| compound | space group | system | method | remark | result | measured |
|---|---|---|---|---|---|---|
| Zn2SSe | P-4m2 | - | hybrid DFT (HSE06) | - | calculated band gap 2.79 eV | - |
| monoclinic sodium lithium beryllium sulfide (NaLi3Be2S4) | Cm, #8 | - | hybrid DFT (HSE06) | without LO-TO splitting | top optical phonon 607 cm-1 | - |
| rhombohedral K2H6PbO6 | R-3, #148 | - | DFT (r2SCAN) | without LO-TO splitting | top optical phonon 3464 cm-1 | - |
| hexagonal BiHBr2 | P63/mmc, #194 | in the unit cell of YHBr2 | r2SCAN+rVV10 | - | calculated band gap 0.98 eV | - |
| monoclinic tin platinum selenide (SnPt2Se6) | C2/m, #12 | - | hybrid DFT (HSE06) | - | calculated band gap 0.74 eV | - |
| monoclinic tantalum selenide (Ta2Se3) | P21/m, #11 | (010) plane strained biaxially by -3% | DFT (r2SCAN) | without LO-TO splitting | top optical phonon 287 cm-1 | - |
| tetragonal SrC2 | I4/mmm | +2.4% biaxial strain in the (110) plane, other dimensions held | TASK | - | calculated band gap 2.74 eV | - |
| orthorhombic barium copper hafnium sulfide (BaCu2HfS4) | I222, #23 | ε_[100] = -1.2%, uniaxial | DFT (r2SCAN) | - | energy relative to the unstrained cell 0.727 meV/atom; uniaxial stress, positive in tension -0.807 GPa | - |
| GaCl2Br | C2/m | - | DFT (LDA) | without LO-TO splitting | top optical phonon 434 cm-1 | - |
| MgCu | P4/mmm | on the lattice of MgNi | hybrid DFT (HSE06) | - | lowest optical phonon at the zone centre (negative if imaginary) 278.1 cm⁻¹ | - |
| tetragonal intermetallic Ti2Mg | I4/mmm, #139 | - | PBEsol+DMFT | - | largest lasting moment of a d shell in the paramagnet 0.122 μB; largest instantaneous moment of a d shell 1.704 μB; mass enhancement of the quasiparticles 1.201 | - |
| BaMgS2O8 | R-3 | - | SevenNet-0+D3(BJ) (machine-learned potential) | without LO-TO splitting | top optical phonon 1110 cm-1 | - |
| rhombohedral ordered MgS0.5Te0.5 | R3m, #160 | - | DFT (r2SCAN) | - | lattice constant a 4.269 Å; lattice constant c 21.10 Å; density 3.115 g/cm³; mean distance to the nearest neighbour 2.539 Å | - |
| orthorhombic intermetallic Co2SnPb3 | Fmm2, #42 | - | DFT (r2SCAN) | - | volume 20.0 Å³/atom | - |
| trigonal intermetallic CaScCu2Ga2 | P-3m1, #164 | - | DFT (r2SCAN) | - | volume 18.5 Å³/atom | - |
| orthorhombic lanthanum silver silicide (LaAg3Si2) | Cmmm, #65 | - | DFT (PBEsol) | - | longitudinal speed of sound in a polycrystal 4.517 km/s; transverse speed of sound in a polycrystal 2.287 km/s; elastic Debye temperature 287.1 K | - |
| rhombohedral HgBe3S3Se | R3m, #160 | ε_[11-20] = +2%, uniaxial | PET-MAD-S 1.6+D3(BJ) (machine-learned potential) | - | volume 17.5 Å³/atom | - |
| monoclinic Ca2P2O7 (calcium pyrophosphate) | C2/m, #12 | - | DFT (LDA) | - | volume 12.6 Å³/atom | Ca2P2O7 (P41): volume 12.27 Å³/atom (diffraction) |
| Hf2SSe3 | Pm | - | mTASK | - | mean electron mass 0.53 m_e | - |
| monoclinic Au2N2C2SO | Pm, #6 | - | rVV10 | - | bulk modulus 17 GPa | - |
| La3GeSe2 | C2/m | - | DFT (r2SCAN) | - | volume 29.5 Å³/atom | - |
| tetragonal hafnium nickel silicide (HfNiSi) | P4/nmm, #129 | - | DFT (LDA) | - | volume 14.0 Å³/atom | - |
| monoclinic HfVSi2O7 | C2, #5 | under an applied pressure of 3 GPa | DFT (PBEsol) | - | lowest optical phonon at the zone centre (negative if imaginary) 116.2 cm⁻¹ | - |
| rhombohedral Al2O3 (alumina) | R3m, #160 | +2.4% biaxial strain parallel to (10-10), zero out-of-plane strain | M06-SX | - | calculated band gap 6.19 eV | unstrained Al2O3 (phase not stated): band gap 8.7 eV |
| hexagonal zirconium niobium nitride (ZrNbN2) | P-6, #174 | in the unit cell of ZrWN2 | DFT (PBEsol) | - | calculated band gap 0.00 eV | - |
| triclinic In2LuAlSe5S | P1, #1 | - | MACE-MPA-0+D3(BJ) (machine-learned potential) | - | shear modulus (Hill average) 22.03 GPa; Young's modulus (Hill average) 59.21 GPa; highest zone-centre vibration of the computed cell 313.7 cm⁻¹; energy of mixing from In2LuAlS6 and In2LuAlSe6 in the R3 structure 1.104 meV/atom; Poisson's ratio (Hill average) 0.344; longitudinal speed of sound in a polycrystal 3.913 km/s | - |
| SrCuSn | P63/mmc | - | DFT (PBEsol) | - | volume 26.3 Å³/atom | - |
| tetragonal ordered Cs0.5Rb0.5I | P4/mmm, #123 | - | DFT (r2SCAN) | - | density 4.230 g/cm³; mean distance to the nearest neighbour 3.896 Å; lattice constant a 4.520 Å; lattice constant c 9.074 Å; mean distance from the I site to its 14 nearest neighbours 4.179 Å | - |
| chalcopyrite copper aluminum diselenide | - | (100) plane strained biaxially by -1% | SevenNet-0 (machine-learned potential) | - | energy relative to the unstrained cell 0.946 meV/atom; mean in-plane stress, positive in tension -0.688 GPa | - |
| cubic intermetallic Pd3In | Pm-3m, #221 | - | SG4 | without LO-TO splitting | top optical phonon 206 cm-1 | - |
| tetragonal GaMoO4F | P4/nmm, #129 | under an applied pressure of 12 GPa | hybrid DFT (HSE06) | - | calculated band gap 4.72 eV | - |
| hexagonal tungsten vanadium carbide (WV3C4) | P-6m2, #187 | in the unit cell of WMo3C4 | HSE12 | - | calculated band gap 0.00 eV | - |